| Crystal | Symmetry | Case | experiment | Theory | Result |
|---|---|---|---|---|---|
| HoRh3As2 (100) surface | C2/m | - | - | DFT (r2SCAN) | specific surface energy 1.43 J m⁻² |
| CsNb6S8 | P-3 | - | - | DFT (r2SCAN) | Wulff shape elongation 1; flatness of the equilibrium crystal shape 1.01; mean specific surface energy of the Wulff polyhedron 0.952 J m⁻²; formation energy of a 5 nm nanoparticle -1.216 eV per atom; sphericity of the Wulff shape 0.96 |
| Sr3MoO6 | R-3 | interstitial magnesium | - | r2SCAN, against HSE06's band edges | min(E_T − E_V, E_C − E_T) for the deepest defect level 1.48 eV |
| ZnH2C4O4 | C2/c | - | volume = 10.84 Å³/atom (298 K, diffraction) | DFT (r2SCAN) | V/N 10.9 Å³/atom |
| Y4AlSe2 | Cmcm | - | - | DFT (r2SCAN) | calculated VBM–CBM gap 0.00 eV |
| Ni7PtSi8 | P-1 | - | - | DFT (r2SCAN) | formation energy from the elements -0.50 eV per atom |
| BaNi3As2 (001) surface | C2/m | - | - | the study of adsorption in HSE06 (starting from r2SCAN's structures) | HSE06-calculated hydrogen adsorption energy ΔE_H -0.27 eV |
| CaGdO2 (10-14) surface | R-3m | - | - | DFT (r2SCAN) | specific surface energy 0.76 J m⁻² |
| AuTi5N4 | R-3m | - | - | DFT (r2SCAN) | modulus of rigidity 125 GPa; modulus of elasticity in tension 319 GPa |
| pyrite-type PtBi2 | Pa-3 | compare: structure | - | BEEF-vdW | DFT formation energy E_form (BEEF-vdW) -0.198 eV per atom; Bayesian error estimate for the energy of formation (BEEF-vdW) 0.068 eV per atom; BEEF-vdW error estimate for the energy above the trial's reported lower-lying structure 9 meV per atom; proportion of the ensemble in which it is energetically favoured over the lower-lying structure from its trial report 23 % |
| Mg2ZnO3 | P-3m1 | - | - | derived from r2SCAN, and from the RPA on the lowest face (on RPBE's orbitals, with r2SCAN's relaxation) | Griffith critical stress intensity factor from the random-phase approximation 0.71 MPa √m |
| MgZn3O4 | Cm | - | MgZn3O4 (alloy, P63mc): band gap = 3.83 eV (film, optical absorption) | G0W0 with spin-orbit coupling | calculated VBM–CBM gap 3.63 eV |